Volume, by material and method

Nd(HCO2)3 (R3m)
- measured: 10.12 Å³/atom (296 K, diffraction)
- calculated, r2SCAN+rVV10: 10.02 Å³/atom
- calculated, DFT (PBEsol): 9.959 Å³/atom
- calculated, r2SCAN meta-GGA: 10.16 Å³/atom
- calculated, PET-OMat-S (machine-learned potential): 10.51 Å³/atom

Na3Hg2 (P42/mnm)
- measured: 28.31 Å³/atom (diffraction)
- measured: 27.57 Å³/atom (193 K, diffraction)
- calculated, DFT (PBE): 28.46 Å³/atom
- calculated, r2SCAN meta-GGA: 27.48 Å³/atom

LaOBr (P4/nmm)
- measured: 21.31 Å³/atom (diffraction)
- measured: 21.07 Å³/atom (diffraction)
- calculated, DFT-LDA: 19.98 Å³/atom
- calculated, r2SCAN meta-GGA: 21.85 Å³/atom
- calculated, DFT (PBE): 24.66 Å³/atom
- calculated, DFT (PBEsol): 20.72 Å³/atom
- calculated, HSE06 hybrid DFT: 23.56 Å³/atom

C8H24Br2N4 (P21/c)
- measured: 9.16 Å³/atom (100 K, diffraction)
- calculated, r2SCAN+rVV10: 8.69 Å³/atom
- calculated, r2SCAN meta-GGA: 9.196 Å³/atom
- calculated, DFT (PBEsol): 9.091 Å³/atom
- calculated, MACE-MPA-0 (machine-learned potential): 10.49 Å³/atom

Cs2HgCl4 (Pnma)
- measured: 35.38 Å³/atom (diffraction)
- calculated, DFT (PBEsol): 35.57 Å³/atom
- calculated, DFT (PBE): 39.52 Å³/atom
- calculated, HSEsol: 35.81 Å³/atom
- calculated, DFT-LDA: 31.8 Å³/atom
- calculated, PBE0: 38.6 Å³/atom

AlVMoO7 (Pnma)
- measured: 13.99 Å³/atom (293 K, diffraction)
- calculated, r2SCAN meta-GGA: 14.03 Å³/atom
- calculated, r2SCAN+U: 14.04 Å³/atom

KCdF3 (Pnma)
- measured: 16.13 Å³/atom (diffraction)
- calculated, r2SCAN+rVV10: 14.88 Å³/atom

Cr5Si3 (I4/mcm)
- measured: 12.18 Å³/atom (diffraction)
- calculated, B3LYP: 13.91 Å³/atom
- calculated, HSE06 hybrid DFT: 13.56 Å³/atom
- calculated, PBE0: 13.52 Å³/atom
- calculated, r2SCAN meta-GGA: 12.19 Å³/atom
- calculated, DFT-LDA: 11.15 Å³/atom

CsYHgSe3 (Cmcm)
- measured: 30.65 Å³/atom (153 K, diffraction)
- calculated, r2SCAN meta-GGA: 31.98 Å³/atom
- calculated, DFT-LDA: 28.95 Å³/atom
- calculated, HSE06 hybrid DFT: 32.19 Å³/atom
- calculated, PBE0: 32.15 Å³/atom
- calculated, DFT (PBEsol): 30.44 Å³/atom

Cs2HgO2 (I4/mmm)
- measured: 27.46 Å³/atom (diffraction)
- calculated, DFT (PBEsol): 27.47 Å³/atom
- calculated, HSE06 hybrid DFT: 29.01 Å³/atom
- calculated, DFT (PBE): 30.04 Å³/atom
- calculated, r2SCAN+rVV10: 27.41 Å³/atom
- calculated, r2SCAN meta-GGA: 28.41 Å³/atom

UMo5O16 (P2)
- measured: 13.36 Å³/atom (293 K, diffraction)
- calculated, r2SCAN+U: 13.34 Å³/atom

C8H6Br4 (P-1)
- measured: 15.02 Å³/atom (297 K, diffraction)
- calculated, r2SCAN+rVV10: 14.22 Å³/atom